Simulation summary

With LDA, we obtain for a two-dimensional (2D) nanosheet of CdI2-type PtSe2 (2-layer) a calculated band-gap energy of 0.19 eV. Experiment gives PtSe2 (layered 1T, P-3m1) a band gap of 0.6 eV (few layers, 2 layers, scanning tunneling spectroscopy).

Calculations on the (001) face of RuCu2 in I4/mmm, no. 139 (thickness t = 17.5 Å) with PBE yield a calculated band-gap energy of 0.00 eV.

With PBE, we obtain for Mg3Sb2 in C2/m, no. 12 (remark: doubtful: the gap is so narrow that the bands may be crossed or inverted) a calculated band-gap energy of 0.07 eV. Measurements on Mg3Sb2 (α, P-3m1) find a band gap of 0.82 eV (298 K).

With r2SCAN+rVV10, we obtain for PbSb2Te4 in R-3m, no. 166 a calculated band-gap energy of 0.48 eV.

Calculations on Ru2ZnSi in P4/mmm, no. 123 with PBE yield a calculated band-gap energy of 0.00 eV.

Calculations on Na2BaMgN2O8 in P-3, no. 147 with HSE06 yield a calculated band-gap energy of 6.43 eV.

With HSE06@PBE, we obtain for Ca4Bi2O in I4/mmm a calculated band-gap energy of 1.64 eV.

With HSE06@PBE, we obtain for a sheet of PbSn3O4 in Pmm2 (2 layers) a calculated band-gap energy of 1.79 eV.